With r2SCAN, we obtain for monoclinic Ni₃PtSi₄ (Pm) ([001] axis strained uniaxially by +2.4%) a density of states within about 0.2 eV of the Fermi level of 0.305 states/eV per atom, an energy relative to the unstrained cell of 3.580 meV/atom and a uniaxial stress, positive in tension of 3.728 GPa. As measured, CoO (Fm-3m) has a C11 of 261.23 GPa (single crystal, 298 K). With PBE, we obtain for rock-salt cobalt monoxide (remark: not the ground state; doubtful) a density of states within about 0.2 eV of the Fermi level of 2.051 states/eV per atom, a spin polarisation near the Fermi level of -75.98 % and an elastic constant C11 of 171.1 GPa. With rVV10, we obtain for TaNbS4 (P-6m2) (+2.4% biaxial strain in the (0001) plane) a density of states within about 0.2 eV of the Fermi level of 0.943 states/eV per atom, an energy relative to the unstrained cell of 16.12 meV/atom and a mean in-plane stress, positive in tension of 5.128 GPa. Calculations on Ru3Pt (Pmm2) (-0.8% uniaxial strain along [010]) with PBEsol yield a density of states within about 0.2 eV of the Fermi level of 1.062 states/eV per atom, a mean Fermi velocity of 3.855 10⁵ m/s, an energy relative to the unstrained cell of 1.434 meV/atom and a uniaxial stress, positive in tension of -4.081 GPa. Calculations on GaAl (R-3m) (-1.5% biaxial strain in the (10-10) plane) with LDA yield a density of states within about 0.2 eV of the Fermi level of 0.373 states/eV per atom and a mean in-plane stress, positive in tension of -0.659 GPa. Calculations on an atomically thin sheet of Ru₃Se₄ (at the lattice parameters of Mo₃Se₄) with PW91 yield a density of states within about 0.2 eV of the Fermi level of 0.780 states/eV per atom. With PBEsol, we obtain for cubic NaSrNbBiO₆ (F4̄3m) (at the lattice parameters of NaBaNbBiO₆) a density of states within about 0.2 eV of the Fermi level of 0.179 states/eV per atom. With r2SCAN, we obtain for rhombohedral V₂CO (R3̄m) a density of states within about 0.2 eV of the Fermi level of 0.475 states/eV per atom and a mean Fermi velocity of 4.298 10⁵ m/s. With PBE, we obtain for monoclinic CoCuGeSi (Pm) ([010] axis strained uniaxially by +0.8%) a density of states within about 0.2 eV of the Fermi level of 0.349 states/eV per atom, an energy relative to the unstrained cell of 0.234 meV/atom and a uniaxial stress, positive in tension of 0.451 GPa. Calculations on IrTe2 (P-3m1) (+1.5% biaxial strain in the (11-20) plane, other dimensions held) with r2SCAN+D3(BJ) yield a density of states within about 0.2 eV of the Fermi level of 0.566 states/eV per atom, a mean Fermi velocity of 5.576 10⁵ m/s, an energy relative to the unstrained cell of 3.853 meV/atom and a mean in-plane stress, positive in tension of 1.692 GPa. With PBE, we obtain for Ti3HfCN3 (Amm2) (+0.75% biaxial strain in the (100) plane) a density of states within about 0.2 eV of the Fermi level of 0.380 states/eV per atom, an energy relative to the unstrained cell of 1.851 meV/atom and a mean in-plane stress, positive in tension of 3.945 GPa. Calculations on monoclinic HfTa₂NbC₄ (Cm) (-1.5% equibiaxial strain in (001)) with LDA yield a density of states within about 0.2 eV of the Fermi level of 0.309 states/eV per atom, an energy relative to the unstrained cell of 11.72 meV/atom and a mean in-plane stress, positive in tension of -11.68 GPa. With PBEsol, we obtain for orthorhombic hafnium monosilicide (Cmmm) a density of states within about 0.2 eV of the Fermi level of 0.407 states/eV per atom. Calculations on trigonal NbMo₂S₃Se₃ (P3m1) (+1.5% equibiaxial strain in (0001)) with PBE+D3(BJ) yield a density of states within about 0.2 eV of the Fermi level of 0.295 states/eV per atom. Calculations on rhombohedral LaRu₂BiO₆ (R32) with revTPSS yield a density of states within about 0.2 eV of the Fermi level of 0.474 states/eV per atom, a spin polarisation near the Fermi level of -84.86 % and a largest spin moment on one atom of 0.757 μB. Calculations on monoclinic RuAl₄ (C2/m) (at 10 gigapascals) with LDA yield a density of states within about 0.2 eV of the Fermi level of 0.288 states/eV per atom. Calculations on orthorhombic Bi₂TiAlO₆ (Amm2) ([010] axis strained uniaxially by +2%) with LDA yield a density of states within about 0.2 eV of the Fermi level of 0.409 states/eV per atom and a largest spin moment on one atom of 0.000 μB. With PBE, we obtain for orthorhombic RuPtPdNi (Pmmm) (at the lattice parameters of FePtPdNi) a density of states within about 0.2 eV of the Fermi level of 1.520 states/eV per atom and a largest spin moment on one atom of 0.000 μB. With rSCAN, we obtain for rhombohedral ordered Sn₀.₂₅Si₀.₂₅Ge₀.₅ (R3m) (remark: doubtful) a density of states within about 0.2 eV of the Fermi level of 0.024 states/eV per atom. With LDA, we obtain for GeGa2Te4 (R3m) (+0.8% biaxial strain in the (0001) plane) (remark: doubtful) a density of states within about 0.2 eV of the Fermi level of 0.247 states/eV per atom. Calculations on hexagonal BaPt₅ (P6/mmm) (-1.5% equibiaxial strain in (0001)) with PBE yield a density of states within about 0.2 eV of the Fermi level of 0.646 states/eV per atom, an energy relative to the unstrained cell of 6.445 meV/atom and a mean in-plane stress, positive in tension of -3.454 GPa. With LDA (VWN), we obtain for orthorhombic WVSiN (Pmm2) (remark: doubtful) a density of states within about 0.2 eV of the Fermi level of 0.579 states/eV per atom and a mean Fermi velocity of 2.659 10⁵ m/s. In experiments on CsCoCl3 (P63/mmc), the ordered moment is 3.11 μB (single crystal, for Co, neutron diffraction). With PBE, we obtain for hexagonal cesium trichlorocobaltate(II) (P6₃/mmc) a density of states within about 0.2 eV of the Fermi level of 0.770 states/eV per atom, a spin polarisation near the Fermi level of -99.91 % and a largest spin moment on one atom of 2.479 μB. Calculations on hexagonal CaIn₂ (P6₃/mmc) (-1.2% equibiaxial strain in (0001)) with revTPSS yield a density of states within about 0.2 eV of the Fermi level of 0.159 states/eV per atom. With PBE+SOC, we obtain for trigonal PtTa₄C₄Sn (P3m1) (at 4.5 gigapascals) a density of states within about 0.2 eV of the Fermi level of 0.552 states/eV per atom. Calculations on trigonal ordered NbS₁.₅Se₀.₅ (P3m1) with PBE+D3(BJ) yield a density of states within about 0.2 eV of the Fermi level of 0.881 states/eV per atom. Calculations on trigonal PtNiAl₃ (P3m1) ([11̄00] axis strained uniaxially by +1.6%) with PBE yield a density of states within about 0.2 eV of the Fermi level of 0.219 states/eV per atom, an energy relative to the unstrained cell of 2.057 meV/atom and a uniaxial stress, positive in tension of 2.734 GPa. Calculations on orthorhombic RhCo₂Ni (Pmm2) ([010] axis strained uniaxially by +1.2%) with PBE yield a density of states within about 0.2 eV of the Fermi level of 1.040 states/eV per atom, a spin polarisation near the Fermi level of -44.73 %, a largest spin moment on one atom of 1.849 μB, an energy relative to the unstrained cell of 1.577 meV/atom and a uniaxial stress, positive in tension of 3.729 GPa. With r2SCAN, we obtain for NiSi2 (I4/mmm) a density of states within about 0.2 eV of the Fermi level of 0.509 states/eV per atom and a mean Fermi velocity of 6.715 10⁵ m/s. With PBE, we obtain for trigonal ordered Mg₀.₃₇₅Cd₀.₆₂₅ (P3m1) (+3% uniaxial deformation along [11̄00], cell otherwise fixed) a density of states within about 0.2 eV of the Fermi level of 0.357 states/eV per atom. With PBEsol, we obtain for PbSiCSn (Pmm2) a density of states within about 0.2 eV of the Fermi level of 0.269 states/eV per atom and a mean Fermi velocity of 8.698 10⁵ m/s. Calculations on orthorhombic Mo₃Al (Immm) (+4.5% shear, axes [010] and [001]) with PBE yield a density of states within about 0.2 eV of the Fermi level of 0.775 states/eV per atom, a mean Fermi velocity of 3.650 10⁵ m/s, an energy relative to the unstrained cell of 6.748 meV/atom and a shear stress of 3.047 GPa.